Computed values

Within r2SCAN, Mg2AgIn8 [P4/mmm] is found to have a shear modulus of elasticity of 7.1 GPa, an elastic modulus of 20.3 GPa, a Poisson ratio (ν) of 0.43, a ρ of 6.65 g/cm3, a bulk modulus of elasticity of 46.4 GPa and a universal elastic anisotropy index of 1.2.
Ir4InBi12 [Im-3] was studied in r2SCAN+rVV10, where its shear modulus of elasticity equals 43.5 GPa, its elastic modulus equals 112 GPa, its Poisson ratio (ν) equals 0.29, its ρ equals 12.2 g/cm3, its bulk modulus of elasticity equals 88.8 GPa and its universal elastic anisotropy index equals 0.48.
Within r2SCAN, Ag2 Ba2 Zn15 [R$\bar{3}$m, No. 166] is found to have a shear modulus of elasticity of 29.9 GPa, an elastic modulus of 77.6 GPa, a Poisson ratio (ν) of 0.30, a ρ of 7.23 g/cm3, a bulk modulus of elasticity of 63.2 GPa and a universal elastic anisotropy index of 0.05.
Sb1 Sc1 Se3 [P2$_1$/m, No. 11] was studied in r2SCAN+rVV10, where its shear modulus of elasticity equals 17.2 GPa, its elastic modulus equals 44.0 GPa, its Poisson ratio (ν) equals 0.28, its ρ equals 5.10 g/cm3, its bulk modulus of elasticity equals 30.4 GPa and its universal elastic anisotropy index equals 2.0.
Within r2SCAN, tetragonal CrB [I41/amd] is found to have a shear modulus of elasticity of 243 GPa, an elastic modulus of 562 GPa, a Poisson ratio (ν) of 0.16, a ρ of 6.33 g/cm3, a bulk modulus of elasticity of 271 GPa and a universal elastic anisotropy index of 0.10. Experimentally, it has a density of 6200 kg/m³ (tetragonal). Experimentally, CrB (Cmcm) has a bulk modulus of 269 GPa (powder, X-ray diffraction under hydrostatic compression).
Ba6 N2 Te3 [R$\bar{3}$c, No. 167] was studied in r2SCAN+rVV10, where its shear modulus of elasticity equals 20.5 GPa, its elastic modulus equals 51.8 GPa, its Poisson ratio (ν) equals 0.26, its ρ equals 5.52 g/cm3, its bulk modulus of elasticity equals 36.1 GPa and its universal elastic anisotropy index equals 0.41.
Within r2SCAN, ScGaF6 [Fm-3m] is found to have a shear modulus of elasticity of 51.5 GPa, an elastic modulus of 134 GPa, a Poisson ratio (ν) of 0.30, a ρ of 3.21 g/cm3, a bulk modulus of elasticity of 112 GPa and a universal elastic anisotropy index of 3.6.
Ti2IrPdCu2Ga2 [P-4m2] was studied in r2SCAN, where its shear modulus of elasticity equals 31.7 GPa, its elastic modulus equals 89.7 GPa, its Poisson ratio (ν) equals 0.42, its ρ equals 9.76 g/cm3, its bulk modulus of elasticity equals 176 GPa and its universal elastic anisotropy index equals 16.
Al1 Bi1 Cu2 Se4 [I$\bar{4}$2m, No. 121] was studied in r2SCAN+rVV10, where its shear modulus of elasticity equals 5.0 GPa, its elastic modulus equals 14.5 GPa, its Poisson ratio (ν) equals 0.46, its ρ equals 5.84 g/cm3, its bulk modulus of elasticity equals 63.0 GPa and its universal elastic anisotropy index equals 2.6.
Au1 Ti1 Zn1 [P6$_3$/mmc, No. 194] was studied in r2SCAN, where its shear modulus of elasticity equals 49.6 GPa, its elastic modulus equals 132 GPa, its Poisson ratio (ν) equals 0.33, its ρ equals 10.8 g/cm3, its bulk modulus of elasticity equals 127 GPa and its universal elastic anisotropy index equals 0.96.
Within r2SCAN, Ba1 In2 Ir4 Sn4 [I$\bar{4}$2m, No. 121] is found to have a shear modulus of elasticity of 71.7 GPa, an elastic modulus of 180 GPa, a Poisson ratio (ν) of 0.25, a ρ of 10.9 g/cm3, a bulk modulus of elasticity of 121 GPa and a universal elastic anisotropy index of 0.19.
B2 Mo3 [P4/mbm, No. 127] was studied in r2SCAN, where its shear modulus of elasticity equals 183 GPa, its elastic modulus equals 461 GPa, its Poisson ratio (ν) equals 0.26, its ρ equals 9.05 g/cm3, its bulk modulus of elasticity equals 315 GPa and its universal elastic anisotropy index equals 0.05. When B2 Mo3 (P4/mbm) is measured, the density is 9 g/cm³ (tetragonal).
Ca1 Rh2 Si2 Sr1 [P4mm, No. 99] was studied in r2SCAN, where its shear modulus of elasticity equals 36.6 GPa, its elastic modulus equals 85.6 GPa, its Poisson ratio (ν) equals 0.17, its ρ equals 4.84 g/cm3, its bulk modulus of elasticity equals 24.4 GPa and its universal elastic anisotropy index equals 5.0.
Within r2SCAN+rVV10, As1 Sb2 Te1 [R$\bar{3}$m, No. 166] is found to have a shear modulus of elasticity of 15.3 GPa, an elastic modulus of 42.6 GPa, a Poisson ratio (ν) of 0.39, a ρ of 6.77 g/cm3, a bulk modulus of elasticity of 65.5 GPa and a universal elastic anisotropy index of 13.
Ti3TaMn [C2/m] was studied in r2SCAN, where its shear modulus of elasticity equals 55.4 GPa, its elastic modulus equals 148 GPa, its Poisson ratio (ν) equals 0.34, its ρ equals 8.01 g/cm3, its bulk modulus of elasticity equals 153 GPa and its universal elastic anisotropy index equals 0.40.
Within r2SCAN, Se2 Ti9 [Pbam, No. 55] is found to have a shear modulus of elasticity of 55.8 GPa, an elastic modulus of 145 GPa, a Poisson ratio (ν) of 0.29, a ρ of 5.33 g/cm3, a bulk modulus of elasticity of 116 GPa and a universal elastic anisotropy index of 0.34.